crystal	space group	system	theory	remark	result	experiment
(100) In3PAs2 surface	Imm2, orthorhombic	8.5 Å thick film	DFT-PBEsol	-	computed minimum direct band gap 0.980 eV	bulk In3PAs2 (alloy, F-43m): band gap = 0.7 eV (0 K, transmission edge and photoluminescence)
(010) Y4N2S2Se surface	C2/m, monoclinic	5.7 Å thick film	DFT-PBEsol	-	computed minimum direct band gap 0.870 eV	-
WMoSSe3	P21/m, monoclinic	sheet, layer number N = 1	DFT-HSE06	-	computed minimum direct band gap 2.037 eV	-
(11-20) In4AlN2As3 surface	R3m, rhombohedral	7.8 Å thick film	DFT-r2SCAN	-	computed minimum direct band gap 0.719 eV	-
Na2ThP2	P-3m1, trigonal	-	HSEsol	-	computed minimum direct band gap 2.194 eV	-
HgTeSe2	C2/m, monoclinic	sheet, layer number N = 1	HSEsol	-	computed minimum direct band gap 2.235 eV	-
In2GaAl2As5	C2	(100) surface, 13.9 Å film	optB88-vdW	-	computed minimum direct band gap 1.072 eV	-
(100) Tl2CdGeS4 surface	I-42m, tetragonal	7.7 Å thick film	DFT-PBEsol	-	computed minimum direct band gap 1.341 eV	-
HfSeHBr	R3m, rhombohedral	-	HISS+SOC	-	computed minimum direct band gap 3.185 eV; hole effective mass mh* harmonically averaged over directions 0.606 mₑ	-
(10-11) SrBi2O6 surface	P63/mcm, hexagonal	8.8 Å thick film	HISS	-	computed minimum direct band gap 3.254 eV	-
(100) CdZnO2 surface	Pna21, orthorhombic	5.9 Å thick film	vdW-DF-cx	-	computed minimum direct band gap 0.952 eV	-
(11-20) CsLiSnCl6 surface	P312, trigonal	6.5 Å thick film	DFT-PBEsol	-	computed minimum direct band gap 2.988 eV	-
InBr3	C2/m, monoclinic	sheet, layer number N = 1	HSE06+D3	-	computed minimum direct band gap 4.287 eV	-
InGaSb2	I-42d	(110) surface, 13.4 Å film	HSE03	-	computed minimum direct band gap 1.005 eV	bulk Ga0.5In0.5Sb (alloy, F-43m): band gap = 0.43 eV
(100) AlHfNbO6 surface	P42nm, tetragonal	9.3 Å thick film	DFT-HSE06	-	computed minimum direct band gap 4.296 eV	-
(010) TlI3 surface	Pnma, orthorhombic	12.4 Å thick film	DFT-PBEsol	-	computed minimum direct band gap 1.492 eV	-
(11-20) KZn4P3 surface	R-3m, rhombohedral	6.0 Å thick film	DFT-r2SCAN	-	computed minimum direct band gap 0.967 eV	-
BaO6Cl2	Fdd2	(010) surface, 6.7 Å film	r²SCAN+rVV10	-	computed minimum direct band gap 5.924 eV	-
(11-20) In2Ga2N3As surface	R3m, rhombohedral	3.5 Å thick film	DFT-HSE06	-	computed minimum direct band gap 2.708 eV	-
(110) Ba2MgBi2 surface	Cmc21, orthorhombic	4.8 Å thick film	DFT-r2SCAN	-	computed minimum direct band gap 1.263 eV	-
CuPdBiSe3	P212121	(001) surface, 13.3 Å film	DFT-HSE06	-	computed minimum direct band gap 1.408 eV	-
Mo2SSeTe2	Cm, monoclinic	sheet, 4L	SCAN+rVV10	-	computed minimum direct band gap 0.901 eV	-
GeAs2Te4	R-3m, rhombohedral	sheet, 2L	HISS	-	computed minimum direct band gap 0.814 eV; hole effective mass mh* harmonically averaged over directions 0.218 mₑ	-
W2MoS6	Cm, monoclinic	sheet, 2L	HSE06@PBE	-	computed minimum direct band gap 1.785 eV	-
half-Heusler TiNiGe	F-43m	(110) surface, 7.9 Å film	DFT-PBEsol	doubtful: the gap is so narrow that the bands may be crossed or inverted	computed minimum direct band gap 0.130 eV	-
Ba3WO6	C2/m, monoclinic	-	DFT-HSE06	-	computed minimum direct band gap 4.477 eV	-
(11-20) ZnNbF6 surface	R-3, rhombohedral	10.5 Å thick film	r²SCAN+rVV10	doubtful: the gap is so narrow that the bands may be crossed or inverted	computed minimum direct band gap 0.092 eV	-
(010) InGaPAs surface	Pmm2, orthorhombic	10.2 Å thick film	DFT-HSE06	-	computed minimum direct band gap 1.487 eV	-
BaCaZnP2	Cmc21, orthorhombic	-	DFT-HSE06	-	computed minimum direct band gap 1.400 eV	-
KClF2	R-3m, rhombohedral	-	HSEsol	-	computed minimum direct band gap 5.321 eV	-
(001) AlSb surface	P42/mnm, tetragonal	10.9 Å thick film	DFT-HSE06	-	computed minimum direct band gap 1.705 eV	bulk AlSb (zincblende, F-43m): smallest direct gap = 2.3 eV (295 K, critical point E0, electroreflectance)
La2YCu3O6	C2/m	-	DFT-HSE06	-	computed minimum direct band gap 3.955 eV	-